{"compound": "ZnAuMg6", "space_group": "#139", "method": "r2SCAN", "average volume per atom [Å3/atom]": 19.9}
{"compound": "CoCaTeO6", "space_group": "#5", "method": "r2SCAN+U", "Co 3d orbital occupancy per atom": 6.9, "occupied Co 3d band center relative to the valence band maximum [eV]": -3.33, "Te 5s orbital occupancy per atom": 0.7, "occupied Te 5s band center relative to the valence band maximum [eV]": -9.18, "Te 5p orbital occupancy per atom": 1.2, "occupied Te 5p band center relative to the valence band maximum [eV]": -5.25}
{"compound": "Y5Si2Sb", "space_group": "#140", "method": "r2SCAN", "total magnetic moment per atom [Bohr magnetons per atom]": 0.24}
{"compound": "CaTe2", "space_group": "#140", "method": "r2SCAN+rVV10", "m_e* (∥ ab) [m0]": 0.32, "m_e*[001] [m0]": 3.0}
{"compound": "Sc8As3Se4", "space_group": "C2/m", "method": "r2SCAN", "average volume per atom [Å3/atom]": 21.2}
{"compound": "C11H7Br2N5O6", "space_group": "P-1", "method": "r2SCAN+rVV10", "N 2p orbital occupancy per atom": 2.9, "occupied N 2p band center relative to the valence band maximum [eV]": -6.08, "Br 4p orbital occupancy per atom": 5.0, "occupied Br 4p band center relative to the valence band maximum [eV]": -2.56}
{"compound": "RhLaBr", "space_group": "#166", "method": "r2SCAN+rVV10", "DOS at E_F [per eV per atom]": 0.036}
{"compound": "PdNiO", "space_group": "#123", "method": "r2SCAN", "Ni 3d orbital occupancy per atom": 8.5, "mean energy of the filled nickel 3d states measured from the Fermi level [eV]": -2.15, "Pd 4d orbital occupancy per atom": 9.2, "mean energy of the filled palladium 4d states measured from the Fermi level [eV]": -2.34, "O 2p orbital occupancy per atom": 5.1, "mean energy of the filled oxygen 2p states measured from the Fermi level [eV]": -6.22}
{"compound": "PuSe2", "space_group": "P4/nmm", "method": "r2SCAN", "m(Pu) [Bohr magnetons]": 4.87}
{"compound": "TlMnH2Cl8", "space_group": "C2/m", "method": "r2SCAN+U+rVV10", "E_hull [meV per atom]": 36, "volumetric mass density [g cm⁻³]": 3.29, "formation energy with SOC [eV/atom]": -0.852}
{"compound": "Ni3SrBa", "space_group": "#156", "method": "r2SCAN+rVV10", "400–700 nm absorption cross section per volume of a sphere in water in the small-particle limit [μm²/μm³]": 26, "700–1350 nm absorption cross section per volume of a sphere in water in the small-particle limit [μm²/μm³]": 8.1}
{"compound": "InAgNi4", "space_group": "#216", "method": "r2SCAN", "L*": 83, "CIELAB a*": -1, "CIE b*": 9, "colour coordinate C* (CIELAB)": 9}
{"compound": "C4H4ON2S", "space_group": "#2", "method": "r2SCAN+rVV10", "N 2p orbital occupancy per atom": 3.5, "occupied N 2p band center relative to the valence band maximum [eV]": -6.42, "S 3p orbital occupancy per atom": 4.4, "occupied S 3p band center relative to the valence band maximum [eV]": -1.24}
{"compound": "PtNi2La", "space_group": "#166", "method": "r2SCAN", "enthalpy of formation [eV/atom]": -0.56}
{"compound": "PaFrAs2", "space_group": "#166", "method": "r2SCAN+rVV10", "average electron effective mass [m0]": 6.60}
{"compound": "bromargyrite (silver monobromide)", "method": "HSE06", "calculated smallest direct band-gap energy E_g,dir [eV]": 3.78, "calculated SOC-corrected band gap [eV]": 1.95, "measured": "band gap = 2.5 eV (powder, UV-vis diffuse reflectance); AgBr (phase not stated): smallest direct gap = 4.44 eV (4.2 K, exciton peak plus binding energy, optical absorption)"}